tetragonal InPdTiZr(110) surface (P4mm), 6.4 Å slab by r2SCAN meta-GGA -> calculated band gap 0.00 eV
SiSbTe3 (R-3), sheet, 4 layers by HSE06+D3 -> calculated band gap 1.10 eV [experimental value: bulk SiSbTe3 (R-3): band gap 0.6 eV (powder, optical absorption edge)]
tetragonal Pd2Pt3(110) surface (I4/mmm), 3.9 Å slab by HSE06 hybrid DFT -> calculated band gap 0.00 eV
AgLaO2 (R-3m) by revM11 -> calculated band gap 9.33 eV
tetragonal Ag4Pd2Ba(100) surface (I4/mmm), 7.0 Å slab by HSE06 hybrid DFT -> calculated band gap 0.00 eV
orthorhombic BiBa2KO5 (Immm) by HISS+SOC -> calculated band gap 3.77 eV
trigonal CrCdTlCl6(11-20) surface (P312), 9.7 Å slab by HSE06 hybrid DFT -> calculated band gap 3.02 eV
ZrCuSn (Pnma), (010) surface, 8.6 Å film by DFT-LDA -> calculated band gap 0.00 eV
Pt2Hf3Sc, (110)-cut slab, ca. 8 Å thick, in the ordered crystal's own setting by HSE06 hybrid DFT -> calculated band gap 0.00 eV
tetragonal Cu2AgPSe4(100) surface (I-42m), 5.7 Å slab by HSE06 hybrid DFT -> calculated band gap 2.43 eV
Mg3HfNi4 (P4/mmm), (110) surface, 4.3 Å film by HSE06 hybrid DFT -> calculated band gap 0.00 eV
β-Be3N2 by HSE06 hybrid DFT -> calculated band gap 4.66 eV [experimental value: Be3N2 (Ia-3): band gap 3.8 eV (film, ellipsometry)]
trigonal Bi2SmLi3 (P-3m1) by PBEsol+U+SOC -> calculated band gap 0.00 eV
tetragonal ZnRu5Nb4(101) surface (P4/mmm), 12.3 Å slab by r2SCAN meta-GGA -> calculated band gap 0.00 eV
Ba2Cu4Zn5 (C2/m), (001) surface, 6.2 Å film by HSE06 hybrid DFT -> calculated band gap 0.00 eV
orthorhombic NiFeGe4 (Cmmm) by PBEsol+DMFT -> calculated band gap 0.00 eV